DFT results

* Zr3HfO8 (C2/m, monoclinic), -1.5% strain applied along the [010] axis: PBE0@PBE computed VBM–CBM gap 6.36 eV
* Al (Fm-3m): TPSS bulk modulus B 87 GPa; vs measured: bulk modulus = 76 GPa (fcc)
* Ba2ZrS4 (I4/mmm), +1% biaxial strain in the (001) plane: PBEsol volume 27.6 Å3/atom
* CrTiP (P-62m, hexagonal), P = 10 GPa: r2SCAN volume 12.1 Å3/atom; vs measured: CrTiP (P-62m) at ambient pressure: volume = 12.96 Å³/atom (diffraction)
* In3ScN4 (P3m1, trigonal): PBEsol computed lowest direct band-gap energy E_dir 0.565 eV
* GeBiInTe4, two-dimensional crystal: PBE unit cell dimension a 4.296 Å, mean NN distance 2.971 Å, geometric thickness (center to center of the outermost atoms) 10.98 Å
* WVGe2Si2 (P4/mmm, tetragonal), biaxial ε∥ = -1%, (001) plane: r2SCAN density of states N(E) averaged over approximately EF ± 0.2 eV 0.318 states/eV per atom, ΔE vs. the undeformed cell 3.756 meV atom⁻¹, average in-plane stress (tensile positive) -4.246 GPa
* Ce2TeI2, sheet, on the lattice of La2TeI2: revPBE total magnetic moment per atom 0.46 μB per atom
* NbSnSr2O6 (P4/mmm, tetragonal): PBE density of states N(E) averaged over approximately EF ± 0.2 eV 0.302 states/eV per atom, shear modulus (VRH average) 73.81 GPa, Hill-averaged Young's modulus 181.3 GPa, c11 238.9 GPa, c12 30.55 GPa, c13 54.86 GPa
* ZnCdMgO3 (P3m1, trigonal), biaxial ε∥ = -3%, (0001) plane: HSE06@PBE computed VBM–CBM gap 2.75 eV
* 3C-carborundum (F-43m, cubic): PBEsol (remark: doubtful: the result may have an error that comes from the set-up or the analysis) me* 0.29 m0; vs measured: electron mass = 0.345 m_e (cubic, average mass at X valley)
* GaAlAs2 (P3m1), at 0.5 GPa: PBE+D4 harmonic mean of the directional hole effective masses 0.143 m0
* AgScCl4 (P2/m, monoclinic): PET-OMat-S+D3(BJ) (machine-learned potential) lowest zone-center optical phonon frequency (negative if imaginary) 36.04 cm-1
* Ti7HfN4 (Imm2, orthorhombic): PBEsol maximum first-shell bond length around nitrogen 2.166 Å
* Sn4S5Se3 (Cm, monoclinic), uniaxial [010] strain of -3.6%, laterally clamped: HSE06@PBE computed lowest direct band-gap energy E_dir 0.943 eV; vs measured: unstrained SnS1.25Se0.75 (alloy, P-3m1): optical gap = 1.71 eV (300 K, piezoreflectance)
* InB4AlSb6 (Cm, monoclinic): PET-OMAD-S (machine-learned potential) shear modulus (VRH average) 38.37 GPa, Hill-averaged Young's modulus 97.92 GPa, Poisson's ratio (Voigt–Reuss–Hill average) 0.276, Vickers hardness HV from an empirical formula 5.794 GPa, longitudinal sound velocity vl (polycrystalline) 4.630 km/s, polycrystalline transverse sound velocity 2.575 km/s
* Al2PAs (P-4m2): LDA harmonic mean of the directional hole effective masses 0.291 m0
* Ti (P6/mmm): PET-OMAD-S (machine-learned potential) volume 16.5 Å3/atom; vs measured: Ti (P63/mmc): volume = 17.66 Å³/atom (diffraction)
* Bi2Sr3O8 (R-3m, rhombohedral): PBE (remark: doubtful: it includes the strain energy of another functional's geometry) ΔHf -1.73 eV atom⁻¹
* TiZrSr2O6 (P4/mmm, tetragonal), P = 5 GPa: PBEsol me* 0.59 m0
* AlScLa2O6 (P4/mmm, tetragonal): MACE-MPA-0 (machine-learned potential) volume 12.3 Å3/atom
* VZr3Hf2N6 (C2, monoclinic), +1.5% strain applied along the [010] axis: r2SCAN maximum first-shell bond length around hafnium 2.252 Å, average strain perpendicular to the loading direction -0.414 %
* InTe, sheet, +1% biaxial strain in its plane: PBE mean NN distance 2.859 Å, geometric thickness (center to center of the outermost atoms) 5.557 Å, shortest In nearest-neighbour distance 2.823 Å, maximum first-shell bond length around indium 2.894 Å
* W2SeO9 (Cmmm), on the lattice of W2CrO9: PBE mean NN distance 1.874 Å, average nearest-neighbor distance at the 6-coordinate Se site 1.854 Å
* NbSSe, two-dimensional crystal: r2SCAN mean NN distance 2.519 Å, geometric thickness (center to center of the outermost atoms) 3.203 Å, unit cell dimension a 3.416 Å, average nearest-neighbor distance at the 6-coordinate Nb site 2.542 Å
* MoWS4 (P-6m2, hexagonal), biaxial ε∥ = -2%, (0001) plane: PBE+D3(BJ) unit cell dimension a 3.088 Å, lattice parameter c 12.18 Å, volumetric mass density 6.736 g/cm^3, mean NN distance 2.391 Å, shortest Mo nearest-neighbour distance 2.387 Å, maximum first-shell bond length around molybdenum 2.387 Å
* Sn3Zn (P63/mmc, hexagonal): PBEsol (remark: doubtful: the k-mesh, or the interpolation on it, may be too coarse) density of states N(E) averaged over approximately EF ± 0.2 eV 0.453 states/eV per atom
* ZnMgO2 (R-3m, rhombohedral), +1.5% strain applied along the [0001] axis: optB88-vdW ΔE vs. the undeformed cell 1.992 meV atom⁻¹, stress along the uniaxial loading direction (positive for tension) 4.583 GPa
* ScIn3O6 (R-3, rhombohedral), R-3-ordered, unlike-pair fraction 12%: PBEsol energy difference ΔE with respect to the R3 ordered configuration -7.655 meV atom⁻¹
* ZnCd2MgO4 (P3m1, trigonal): MACE-MPA-0 (machine-learned potential) volume 14.6 Å3/atom
* GeSiO4 (C2, monoclinic), +1.5% strain applied along the [100] axis: PBEsol me* 0.59 m0
* Ag2Ba2CSe (P-6m2, hexagonal), P = 1 GPa: PBEsol unit cell dimension a 4.337 Å, lattice parameter c 8.794 Å, volumetric mass density 6.739 g/cm^3, mean NN distance 2.709 Å, shortest C nearest-neighbour distance 2.504 Å, maximum first-shell bond length around carbon 2.504 Å